Compound; Symmetry; Theory; Remark; Result; experiment
D022 VAl3; I4/mmm; HSEsol; -; spin moment per V atom 0.00 μB; -
V2CAs; P63/mmc; revTPSS; -; spin moment per V atom 0.00 μB; -
V5Si3; I4/mcm; optB88-vdW; -; spin moment per V atom 0.00 μB; -
VAu2; Cmcm; DFT-PBEsol; -; spin moment per V atom 1.68 μB; -
AlV4S8; F-43m; RPBE; -; spin moment per V atom 1.09 μB; -
Magnéli phase V4O7; -; r2SCAN+D3; -; spin moment per V atom 1.28 μB; -
D022 VPt3; I4/mmm; BLYP; -; "spin moment per V atom 1.05 μB; spin moment per Pt atom 0.06 μB"; VPt3 (phase not stated): ordered moment 1 μB (for V, 1.7 K, atomically ordered)
V5Ge3; I4/mcm; r2SCAN+D4; -; spin moment per V atom 0.98 μB; -
Pb2(VO)3(SeO3)5; Pnma; PBE+D3; D3 may have made this false; spin moment per V atom 0.65 μB; -
D022 VNi3; -; r2SCAN-L; -; "spin moment per V atom 0.00 μB; spin moment per Ni atom 0.00 μB"; -
calcite-type VBO3; -; HSE06+D3; -; spin moment per V atom 1.59 μB; -
MoPt2-type VPt2; -; DFT-r2SCAN; -; spin moment per V atom 1.10 μB; -
lacunar spinel GaV4Se8; F-43m; HSE06+D3; -; spin moment per V atom 1.75 μB; -
C15 ZrV2; -; rVV10; -; spin moment per V atom 0.00 μB; -
cubic GaV4S8; -; rVV10; -; spin moment per V atom 0.22 μB; GaV4S8 (rhombohedral lacunar spinel, R3m): ordered moment 0.22 μB (for V, 1.5 K, powder neutron diffraction)
LaVI5O16; P21/c; r2SCAN+D4; -; spin moment per V atom 0.70 μB; -
alpha-VIr; Cmmm; DFT (LDA); -; spin moment per V atom 0.00 μB; -
VCo3; P63/mmc; PBE0; -; "spin moment per V atom 2.41 μB; spin moment per Co atom 1.99 μB"; -
body-centered cubic V; -; DFT-PBEsol; -; spin moment per V atom 0.00 μB; -
A15 V3Ge; -; DFT-r2SCAN; -; spin moment per V atom 0.12 μB; -
rock salt VN; Fm-3m; revPBE+D3; -; spin moment per V atom 0.00 μB; -
KV4O10; Cmcm; r2SCAN+U; -; spin moment per V atom 0.29 μB; -
A15 V3Sn; Pm-3n; optB86b-vdW; -; spin moment per V atom 0.00 μB; -
VMoO5; P4/n; PBE+D3; D3 may have made this false; spin moment per V atom 0.49 μB; ordered moment 0.41 μB (for V, 2 K, neutron powder diffraction)
Heusler Ni2VSn; -; PBE0; -; spin moment per V atom 2.04 μB; -
C40 VSi2; -; revPBE; -; spin moment per V atom 0.00 μB; -
NaV2O4; C2/c; vdW-DF2; -; spin moment per V atom 1.16 μB; -
Rh2VSn; I4/mmm; LAK; -; spin moment per V atom 1.93 μB; -
rock-salt VO; Fm-3m; vdW-DF2; -; spin moment per V atom 1.92 μB; -
1T-VCl2; -; optB86b-vdW; -; spin moment per V atom 2.27 μB; -
VOCl; Pmmn; vdW-DF3-opt2; -; spin moment per V atom 1.16 μB; ordered moment 1.3 μB (for V, roughly, at 2 K, by neutron diffraction, on a powder)
A15 V3Si; Pm-3n; HSE06+D3; -; spin moment per V atom 0.21 μB; -